Computed values

GGA-PBE run on aluminum arsenide, [001], [110] shear strain component = +4.5% finished: calculated electronic band gap = 1.3 eV [expt.: unstrained AlAs (F-43m): band gap 2.17 eV (300 K, indirect)]
HSE03 run on Sn3ZrS8 (R-3m, no. 166), -0.8% [0001] uniaxial strain finished: calculated E_g (direct) = 1.416 eV
DFT-LDA run on TiVSi4 (F222), +1% biaxial strain in the (100) plane finished: calculated electronic band gap = 0.0 eV
GGA-PBEsol run on ZrHfSi2O8 (I-4m2, no. 119), -4.5% (001) biaxial strain, out-of-plane dimension fixed (remark: doubtful) finished: ΔE vs. the undeformed cell = 81.41 meV/atom
PET-MAD-S 1.6 (machine-learned potential) run on Nb6CN5 (P2/m, no. 10) (remark: without LO-TO splitting) finished: highest-frequency Γ mode without LO–TO splitting = 722 cm^-1
GGA-PBEsol run on cinnabar-type mercury selenide (P3121, no. 152), biaxial ε_∥ = +3%, (10-10) plane finished: minimum optical phonon frequency ω_min at the Γ point (imaginary modes negative) = 22.45 cm^-1
GGA-PBEsol run on GeZnSi2O6 (R3, no. 146) finished: E_form = -2.2 eV atom⁻¹
EDIP (force field) run on 2H-silicon carbide, -1% [11-20] uniaxial strain finished: average volume per atom = 10 A^3/atom [expt.: unstrained SiC (P63mc): volume 10.34 Å³/atom (diffraction)]